compound  space group  case  theory  remark  result  expt.
NbTa2CN2  P-6m2  -  GGA-PBE  -  atomic volume 11.1 Å³/atom  -
K2PtBr4  P4/mmm  biaxial ε_∥ = -1%, (001) plane  r2SCAN meta-GGA  -  ε_zz (z normal to the (001) plane) 0.640 %  -
rutile GeO2  P42/mnm  -1.5% biaxial strain in the (001) plane  HSE03  -  theoretical VBM–CBM gap 3.49 eV  unstrained GeO2 (rutile, P42/mnm): band gap 4.6 eV (single crystal, spectroscopic ellipsometry)
HfZrCO  P4/mmm  -  r2SCAN meta-GGA  -  atomic volume 12.3 Å³/atom  -
InP  -  biaxial ε_∥ = +2%, (111) plane  GGA-PBEsol  -  lattice parameter a 5.935 angstrom; mass per unit volume 4.635 g/cm³; mean nearest-neighbor separation 2.551 angstrom; shortest P–neighbor distance in the first coordination shell 2.551 angstrom; longest P–neighbour distance in the first coordination sphere 2.577 angstrom; ε_zz (z normal to the (111) plane) -1.174 %  unstrained InP (F-43m): density 4.78 g/cm³ (single crystal, 298 K); unstrained InP (cubic, F-43m): a = 5.87 Å (single crystal)
ZrCl2  Fm-3m  -  DFT-LDA  -  DOS within ~0.2 eV of E_F 1.585 states/eV per atom; average band velocity magnitude at E_F 1.717 10⁵ m/s; isotropically averaged Drude plasma energy 2.884 eV; directionally averaged resistivity–mean free path product 11.38 10⁻¹⁶ Ω m²  -
HfTaC2  P-6m2  -  MACE-MPA-0 (machine-learned potential)  without LO-TO splitting  highest optical phonon frequency at Γ 540 cm⁻¹  -
anatase (TiO2)  -  external pressure of 2.5 GPa  PET-OMAD-S (machine-learned potential)  -  atomic volume 11.1 Å³/atom  TiO2 (I41/amd) at ambient pressure: volume 11.35 Å³/atom (298 K, diffraction)
rock-salt MgS  -  -  revTPSS  -  average electron effective mass 0.35 m_0  -
BN  F-43m  biaxial ε_∥ = -4.5%, (001) plane  GGA-PBEsol  -  theoretical E_g (direct) 8.761 eV  BN (hexagonal (layered), P63/mmc): smallest direct gap 6.42 eV (film, 300 K, photocurrent excitation spectroscopy)
CaCN2  R-3m  biaxial ε_∥ = +1.5%, (0001) plane  GGA-PBEsol  -  lowest zone-centre optic mode frequency (negative when imaginary) 242.8 cm⁻¹  -
ordered In0.5Al0.5N  R-3m  -  GGA-PBEsol  -  atomic volume 10.4 Å³/atom  -
HfMoCO  P3m1  -  GGA-PBEsol  -  θ_D from elastic constants 500.2 K  -
SrCu2Si2  I4/mmm  -  GGA-PBEsol  -  lattice parameter a 4.144 angstrom; cell length c 9.831 angstrom; mass per unit volume 5.330 g/cm³; mean nearest-neighbor separation 2.564 angstrom  a = 4.2 Å
W2RhAl5  P4/mmm  -  r2SCAN meta-GGA  -  DOS within ~0.2 eV of E_F 0.590 states/eV per atom; G_VRH 83.32 GPa; E_Hill 216.1 GPa; elastic modulus C11 256.1 GPa; elastic modulus C12 169.7 GPa; elastic modulus C13 113.5 GPa  -
Heusler ZrCu2Al  Fm-3m  -  GGA-PBEsol  -  bulk modulus B_0 141 GPa  -